Simulation summary

According to GGA-PBEsol, antiperovskite Ca3NSb ([001] axis strained uniaxially by +2.4%) has a shear modulus (Hill average) of 51.35 GPa, a Young's modulus (Hill average) of 119.1 GPa, an energy relative to the unstrained cell of 4.619 meV/atom, a uniaxial stress, positive in tension of 2.754 GPa and a Poisson's ratio (Hill average) of 0.160. According to GGA-PBEsol, half-Heusler TiNiGe in F-43m, cubic (pressure: 6 GPa) has a lattice constant a of 5.527 Å, a density of 7.048 g/cm³, a mean distance to the nearest neighbour of 2.393 Å, a shortest distance from Ge to its first shell of neighbours of 2.393 Å, a longest distance from Ge to its first shell of neighbours of 2.393 Å and a change in volume of -3.406 %. In experiments on TiNiGe (NiTiSi type, Pnma) at ambient pressure, the density is 7.11 g/cm³ (293 K, X-ray density, X-ray diffraction). According to PW91, hexagonal diamond Si in P63/mmc (+3% biaxial strain in the (0001) plane) has a volume of 22 Å³/atom. Experiment gives unstrained Si (Fd-3m) a volume of 20.02 Å³/atom (298 K, diffraction). At the rev-vdW-DF2 level, KNbS2 in P63/mmc shows a calculated band gap of 0.8 eV. At the HSE06@PBE level, zinc blende CdSe in F-43m, cubic ([001] axis strained uniaxially by -1.6%) shows a calculated band gap of 1.3 eV. Experiment gives unstrained CdSe (zincblende, F-43m) a band gap of 1.67 eV. According to PW91, TiGeSi in Fdd2 has a density of states within about 0.2 eV of the Fermi level of 0.366 states/eV per atom. At the optB86b-vdW level, C15 SrIr2 shows a density of states within about 0.2 eV of the Fermi level of 1.053 states/eV per atom. At the r²SCAN level, inverse perovskite Ti3InC shows a volume of 15 Å³/atom.